{"formula": "platinum ditelluride", "sg": "#58", "xc": "HISS", "density of states within about 0.2 eV of the Fermi level [states/eV per atom]": 0.552}
{"formula": "Ba₂SrTeS₂", "sg": "#8", "xc": "r²SCAN", "hole mass (harmonic mean over directions) [m_e]": 0.547, "energy of mixing from Ba2SrS3 and Ba2SrTe3 in the P-3m1 structure [meV/atom]": 53.88}
{"formula": "SnCdSe2", "sg": "P-4m2", "xc": "PBEsol", "remark": "doubtful: the gap is so narrow that the bands may be crossed or inverted", "theoretical band gap [eV]": 0.10}
{"formula": "RbNaS", "sg": "#129", "xc": "PET-MAD-S 1.6 (machine-learned potential)", "mean lattice thermal conductivity at 300 K [W/(m K)]": 1.878, "lattice thermal conductivity across the c axis at 300 K [W/(m K)]": 2.101, "lattice thermal conductivity along the c axis at 300 K [W/(m K)]": 1.432, "mean lattice thermal conductivity at 300 K with a single isotope of each element [W/(m K)]": 1.883}
{"formula": "MoZn₃", "sg": "#123", "xc": "SevenNet-0 (machine-learned potential)", "lowest optical phonon at the zone centre (negative if imaginary) [cm⁻¹]": 43.16}
{"formula": "Ni2Ag3", "sg": "R-3m", "xc": "AM05", "density of states within about 0.2 eV of the Fermi level [states/eV per atom]": 0.862, "spin polarisation near the Fermi level [%]": -37.18}
{"formula": "CsNaSe", "sg": "#187", "xc": "AM05", "volume [Å³ per atom]": 36.5, "observed": "CsNaSe (P4/nmm): volume = 33.56 Å³/atom (diffraction)"}
{"formula": "ClBr", "sg": "P21/c", "xc": "r2SCAN+D3(BJ)", "volume [Å³ per atom]": 30.8}
{"formula": "K2Ca2BiAs", "sg": "P4mm", "case": "+0.75% biaxial strain in the (001) plane", "xc": "PBEsol", "remark": "doubtful", "mean electronic relative permittivity": 6.641, "long-wavelength refractive index (mean over directions)": 2.577}
{"formula": "FeRh₂In", "sg": "#123", "case": "at 9 GPa", "xc": "PBEsol", "density of states within about 0.2 eV of the Fermi level [states/eV per atom]": 0.839, "mean Fermi velocity [10⁵ m/s]": 2.296, "spin polarisation near the Fermi level [%]": -72.95, "largest spin moment on one atom [μB]": 3.187}
{"formula": "Pt2Mo-type VNi₂", "sg": "#71", "case": "-1.6% biaxial strain in the (010) plane", "xc": "MACE-MPA-0 (machine-learned potential)", "lowest optical phonon at the zone centre (negative if imaginary) [cm⁻¹]": 147.8}
{"formula": "Hf₄Sn₂Bi₅Sb", "sg": "#42", "xc": "PBEsol", "longitudinal speed of sound in a polycrystal [km/s]": 3.477, "transverse speed of sound in a polycrystal [km/s]": 1.881, "elastic Debye temperature [K]": 214.2}
{"formula": "CaTl₂I₄", "sg": "#12", "case": "at 3 GPa", "xc": "PBEsol", "lowest optical phonon at the zone centre (negative if imaginary) [cm⁻¹]": 23.73, "mean electronic relative permittivity": 6.505, "long-wavelength refractive index (mean over directions)": 2.550}
{"formula": "Mg2ZrO4", "sg": "Imma", "xc": "vdW-DF", "formation energy [eV per atom]": -3.30}
{"formula": "AgCuGa4", "sg": "P4/mmm", "xc": "PBEsol", "bulk modulus [GPa]": 78}
{"formula": "PdNiSi₂", "sg": "#25", "xc": "PET-OMat-S (machine-learned potential)", "formation energy [eV per atom]": -0.43}
{"formula": "LaAgZnSb₂", "sg": "#156", "xc": "HSE06", "theoretical band gap [eV]": 0.31}
{"formula": "TeAsBr", "sg": "#156", "xc": "RPA@r2SCAN", "formation energy [eV per atom]": -0.28}
{"formula": "Ga2Al3N5", "sg": "Imm2", "case": "at 10 GPa", "xc": "HSE06+BSE", "refractive index at 589 nm with excitons": 2.280}
{"formula": "CaLaAgGa", "sg": "#216", "xc": "mBEEF", "density of states within about 0.2 eV of the Fermi level [states/eV per atom]": 0.631, "mean Fermi velocity [10⁵ m/s]": 4.669}
{"formula": "ordered CuGaSe₀.₅Te₁.₅", "sg": "#5", "case": "-1.2% biaxial strain in the (001) plane", "xc": "HSE06", "remark": "without LO-TO splitting", "highest zone-center phonon [cm⁻¹]": 232}
{"formula": "MgZn2SeTe2", "sg": "Imm2", "xc": "r²SCAN", "volume [Å³ per atom]": 28.0}
{"formula": "FeB-type HfSi", "sg": "Pnma", "case": "+1.5% biaxial strain in the (100) plane", "xc": "r²SCAN", "longest distance from Si to its first shell of neighbours [Å]": 2.873, "strain normal to the (100) plane [%]": -1.154}
{"formula": "ordered Hf₀.₅Ti₀.₅RuO₄", "sg": "#35", "xc": "r²SCAN", "density [g/cm³]": 7.031, "mean distance to the nearest neighbour [Å]": 1.950, "lattice constant a [Å]": 6.605, "lattice constant b [Å]": 6.608, "lattice constant c [Å]": 6.022, "mean distance from the Ru site to its 6 nearest neighbours [Å]": 1.980}